Computed values

When 1T-titanium disulfide is calculated with vdW-DF-cx, the mean atomic volume is 18.5 Å³/atom. Experiment gives it a volume of 19.14 Å³/atom (diffraction).
When MgZn5SSe5 [Cm] is calculated with HSE06, the mean atomic volume is 22.3 Å³/atom.
When Al2AsSb [P3m1] (+0.5% biaxial strain in the (0001) plane) is calculated with r2SCAN, the mean atomic volume is 26.3 Å³/atom.
We ran r2SCAN on La3ZnCdSn2 [Imm2] and found that its mean atomic volume is 29.9 Å³/atom.
We ran rSCAN on YW2Si2C [P4/mmm] and found that its mean atomic volume is 15.5 Å³/atom.
We ran r2SCAN on MnOsAl [P4/nmm] ([100] axis strained uniaxially by +2%) and found that its mean atomic volume is 12.6 Å³/atom.
When Hf4PbGe [I422] is calculated with MACE-MPA-0 (machine-learned potential), the mean atomic volume is 21.2 Å³/atom.
When phosphorus (P) [Amm2] (+2% equibiaxial strain in (001)) is calculated with r2SCAN+D3(BJ), the mean atomic volume is 21.7 Å³/atom. Experimentally, unstrained P (Cmce) has a volume of 19.03 Å³/atom (293 K, diffraction).
We ran LDA on half-Heusler LiCdAs and found that its mean atomic volume is 19.4 Å³/atom.
When LaScTa2O8 [C2] is calculated with r2SCAN+SOC, the mean atomic volume is 12.4 Å³/atom.
When MgTi2O4 [Cmcm] is calculated with SOGGA11, the mean atomic volume is 9.9 Å³/atom.
When TaV2MoO6 [R3] is calculated with vdW-DF-cx (remark: doubtful: it relaxed to a cell whose proportions differ from the given one's by over 8%), the mean atomic volume is 10.5 Å³/atom.
When Ge4S5O3 [P1] is calculated with LDA, the mean atomic volume is 19.0 Å³/atom.
We ran MS1 on K2NiF4-type barium orthostannate ([100] axis strained uniaxially by +1.5%) and found that its mean atomic volume is 16.7 Å³/atom. When unstrained Ba2SnO4 (I4/mmm) is measured, the volume is 16.17 Å³/atom (diffraction).
We ran r2SCAN on Sc3AuIn2 [P4/mmm] and found that its mean atomic volume is 21.4 Å³/atom.
When CuVO3 [Cmcm] is calculated with r2SCAN, the mean atomic volume is 13.8 Å³/atom.
We ran r2SCAN+rVV10 on WTe3Se8 [R-3m] and found that its mean atomic volume is 27.2 Å³/atom.
When Sn7STe6 [R-3m] is calculated with r2SCAN, the mean atomic volume is 31.1 Å³/atom.
When Al2B [P6_3/mmc] is calculated with SCAN+rVV10, the mean atomic volume is 15.4 Å³/atom.
We ran TM on Hf4PtPd [P4/mmm] and found that its mean atomic volume is 18.9 Å³/atom.
When B2PAs [P-4m2] (+1.5% equibiaxial strain in (100)) is calculated with PBEsol, the mean atomic volume is 12.8 Å³/atom.
We ran r2SCAN on CeCuGe [P63/mmc] and found that its mean atomic volume is 21.2 Å³/atom. In experiments on it, the volume is 20.97 Å³/atom (diffraction).
We ran r2SCAN on Sc4GeSe2S [P2/m] and found that its mean atomic volume is 19.9 Å³/atom.
We ran SevenNet-0 (machine-learned potential) on Ti3C [Immm] and found that its mean atomic volume is 14.4 Å³/atom.
When InSeO3F [P21/m] is calculated with r2SCAN, the mean atomic volume is 15.0 Å³/atom.
When SrMgSi4 [P6/mmm] is calculated with MS1, the mean atomic volume is 19.8 Å³/atom.
When CSi3 [R-3m] is calculated with r2SCAN+rVV10, the mean atomic volume is 14.7 Å³/atom.
When V5Ru [Cmmm] (+0.75% equibiaxial strain in (100)) is calculated with PET-OMAD-S (machine-learned potential), the mean atomic volume is 13.0 Å³/atom.
When SrPt2As2 [I4/mmm] is calculated with PBEsol, the mean atomic volume is 20.1 Å³/atom.
When BiSbS3 [P2_1/m] is calculated with r2SCAN, the mean atomic volume is 26.5 Å³/atom.
When Ba3MoO6 [R-3] is calculated with PBEsol+U, the mean atomic volume is 18.0 Å³/atom.
We ran PET-OMat-S (machine-learned potential) on Nb5Mo3 [P4/mmm] (P = 1.5 GPa) and found that its mean atomic volume is 17.1 Å³/atom.